Calculations on Al3Tl4Ge3O12Cl in P-43n with DD-r2SCANH with spin-orbit coupling yield a theoretical band gap of 5.93 eV.
Calculations on chalcopyrite magnesium silicon arsenide in I-42d with r2SCAN+rVV10 yield a theoretical least direct gap of 1.45 eV. Measurements on MgSiAs2 (I-42d) find an optical gap of 1.83 eV (at an unstated temperature).